Calculated properties

| formula | symmetry | case | lab value | method | result |
|---|---|---|---|---|---|
| 3C-SiC | F-43m | +4.5% uniaxial strain along [111] | unstrained SiC (F-43m): volume 10.35 Å³/atom (diffraction) | r2SCAN | volume per atom 10.8 Å^3/atom |
| Si$_2$GeSn | Pmm2, orthorhombic | +1.5% biaxial strain in the (001) plane | - | PBEsol | transverse acoustic velocity v$_T$ in polycrystalline form 3.200 km/s; Debye temperature from elastic constants 364.4 K |